Computed values

r2SCAN predicts that LiIO2F2 (No. 63) has an electron density of states mass of 4.1 m_e, an effective density of conduction states at 300 K of 2.1e+20 per cm³, a distance to the next conduction band of 0.36 eV, a hole mass of 2.0 m_e, a hole density of states mass of 8.5 m_e and an effective density of valence states at 300 K of 6.2e+20 per cm³.
r2SCAN predicts that Sc2PtGa (No. 11) has a nearest neighbours (Sc–Pt) of 2.67 Å and a nearest neighbours (Pt–Ga) of 2.77 Å.
r²SCAN+U gives CsVF5 (No. 15) an electron density of states mass of 22 m_e, an effective density of conduction states at 300 K of 2.5e+21 per cm³, a distance to the next conduction band of its spin of 0.00 eV, a distance to the conduction bottom of the other spin of 0.70 eV, a hole density of states mass of 22 m_e and an effective density of valence states at 300 K of 2.7e+21 per cm³.
r2SCAN predicts that C8H12N12 (No. 14) has a r2SCAN gap without the coupling of 2.17 eV.
r²SCAN+rVV10 gives HgCd4Te5 (R3m) a bulk over shear modulus of 3.17, a longitudinal sound speed of 3.14 km/s, a transverse sound speed of 1.48 km/s, a mean sound speed of 1.66 km/s, a Debye temperature of 152 K and a minimum lattice thermal conductivity of 0.32 W/(m K).
r2SCAN gives IrPt3Si4 (No. 6) an interband ε2 (3 eV) of 16 and an interband ε2 (5 eV) of 14.
HSE06 predicts that LaBi3Mn4O12 (Pm) has a theoretical band gap of 1.60 eV.
r²SCAN+U+rVV10 gives Suzuki-phase Na6MnBr8 an electron density of states mass of 0.38 m_e, an effective density of conduction states at 300 K of 5.9e+18 per cm³, a distance to the next conduction band of its spin of 0.09 eV, a hole mass of 2.6 m_e, a hole density of states mass of 3.2 m_e and an effective density of valence states at 300 K of 1.5e+20 per cm³.
r2SCAN predicts that MnFeOTe (No. 11) has a formation energy of -0.95 eV/atom.
r²SCAN+rVV10 gives C20H18CdN2O10 (No. 2) a mean Bader basin volume (N) of 14.1 Å³, a mean Bader basin volume (H) of 4.5 Å³, a mean Bader basin volume (Cd) of 14.8 Å³, a mean Bader basin volume (C) of 9.3 Å³ and a mean Bader basin volume (O) of 17.6 Å³.
r²SCAN+rVV10 gives AuS3O9F3 (No. 14) a volume of 14.2 Å³/atom. Experimentally, AuS3O9F3 (P21/c) has a volume of 15.06 Å³/atom (diffraction).
r2SCAN predicts that NdErO2(CN2) (No. 156) (remark: 4f levels left out) has an energy above hull of 24 meV/atom and a density of 6.24 g/cm³.
r²SCAN+rVV10 predicts that C2H20GaNO14S2 (No. 4) has a mean Bader basin volume (N) of 10.6 Å³, a mean Bader basin volume (H) of 3.0 Å³, a mean Bader basin volume (Ga) of 6.8 Å³, a mean Bader basin volume (C) of 9.8 Å³, a mean Bader basin volume (O) of 16.8 Å³ and a mean Bader basin volume (S) of 3.6 Å³.
r²SCAN+U+rVV10 predicts that Ga2CrCl8 (No. 12) has an energy above hull of 0.0 meV/atom and a density of 2.75 g/cm³.
r2SCAN predicts that TiMnPd4 (No. 12) has a largest spin moment within a sphere of 4.01 μB.
HSE06 predicts that Ni3Fe2Ti(PO4)6 (No. 146) has a sizes of the largest moments within atomic spheres (Fe) of 4.14 μB, a sizes of the largest moments within atomic spheres (Ni) of 1.85 μB and a sizes of the largest moments within atomic spheres (O) of 0.19 μB.
r2SCAN predicts that CrMnAl4 (P4/mmm) has a formation energy of -0.18 eV/atom.
r²SCAN+U gives KMnCl2F (P4/mmm) a magnetic moment of 0.00 μB/atom.
r²SCAN+rVV10 predicts that RbOsCl6 (No. 166) has a sizes of spin moments (with spin-orbit coupling, Os) of 1.54 μB.
r²SCAN+rVV10 gives Na3Sr3SbP2 (No. 189) a hole mass (in the ab plane) of 2.7 m_e and a hole mass (along c) of 0.24 m_e.
r2SCAN predicts that anatase-type ZrO2 (I41/amd) has a quadrupole coupling size (O) of 0.245 MHz and a highest NQR line (O) of 0.067 MHz.
r²SCAN+rVV10 gives C7H7Ag2BrO8S (No. 2) an electrons per atom (filled shells, O 2p) of 4.8, a band centre from the valence band top (filled shells, O 2p) of -4.37 eV, an electrons per atom (filled shells, S 3p) of 1.5, a band centre from the valence band top (filled shells, S 3p) of -7.37 eV, an electrons per atom (filled shells, Br 4p) of 5.0 and a band centre from the valence band top (filled shells, Br 4p) of -2.44 eV.
r2SCAN gives YInAl (No. 187) an absorption of a small sphere in water (400 to 700 nm) of 12 μm²/μm³ and an absorption of a small sphere in water (700 to 1350 nm) of 4.8 μm²/μm³.
r²SCAN+rVV10 predicts that SrRhSi (P4/nmm) has a nearest neighbours (Rh–Si) of 2.37 Å and a nearest neighbours (Sr–Si) of 3.24 Å.